First-principles data

CuIn3 [P21/m], (110) surface, 3.5 Å film; LDA; DOS within ~0.2 eV of E_F 0.468 states/eV per atom
tetragonal La4BiTe7 [P-4m2], neutral antisite Bi on the Te sublattice (Bi_Te) (site 4 of 5), 24-atom cell; PBEsol (remark: doubtful); DOS within ~0.4 eV of E_F 0.291 states/eV per atom
tetragonal SrGa6 [P4/nbm]; PBEsol; lattice parameter a 6.038 Å; lattice constant c 7.779 Å; mass density 5.926 g/cm^3; nearest-neighbor distance averaged over all atoms 2.600 Å; shortest interatomic distance d_min 2.463 Å
monoclinic Ni3Pt5Pd6Al2 [C2]; SevenNet-l3i5 (machine-learned potential); formation energy from the elements -0.3 eV atom⁻¹
(11-20) trigonal ordered Rb0.5K1.5NaAs surface [P3m1], 5.3 Å film; HSE06; CBM depth below vacuum 1.9 eV
SnTiO3 [P-1], Ga substituting for Ti, 1 in 6; HSE06; theoretical max. energy gap near E_F 1.607 eV; theoretical energy separation between the highest filled and lowest empty states 0.000 eV [experiment: undoped SnTiO3 (R-3): band gap 1.82 eV (powder, diffuse reflectance)]
Co2Ni2PdPt5Cu6 [P1]; PET-OMat-S (machine-learned potential); bulk modulus 179 GPa
orthorhombic YCo2Ge2 [Cmme], Zn replacing Co (Zn_Co) (5-fold site), 1 in 12; PBEsol; DOS within ~0.4 eV of E_F 0.667 states/eV per atom
K2PuCl6 [C2/m], (110) surface, 5.9 Å film; LDA+U; net magnetization 0.4 Bohr magnetons per atom
(100) monoclinic CsCaMnCl6 surface [C2], 3.5 Å film; r²SCAN+rVV10; highest spin moment of any atom 3.628 μB
monoclinic RbAuBr4 (rubidium tetrabromoaurate) [P21/c], (001) face, 4.4 Å film; PET-MAD-S 1.6 (machine-learned potential); E_surf 0.1 J/m^2
orthorhombic La2PtPd2 [Immm]; r²SCAN; lattice parameter a 4.190 Å; b-axis length 6.796 Å; lattice constant c 8.067 Å; mass density 9.914 g/cm^3; nearest-neighbor distance averaged over all atoms 2.865 Å; shortest interatomic distance d_min 2.731 Å
hexagonal TiNbCAs [P-6m2]; optB88-vdW; theoretical electronic band gap 0.0 eV
(010) orthorhombic CeIrSb surface [Pnma], 6.8 Å film; PBEsol; E_surf 1.3 J/m^2
rhombohedral YSc2AlO6 [R3], neutral Cu interstitial defect (Cu_i), 40-atom cell; WC (remark: doubtful: the run may have ended in a false, metastable or unconverged electronic or spin state); net spin magnetization integrated over the cell 0.001 μB; highest spin moment of any atom 0.000 μB
(110) monoclinic Y4RhNi surface [C2/c], 12.4 Å film; PET-MAD-S 1.6 (machine-learned potential); E_surf 1.1 J/m^2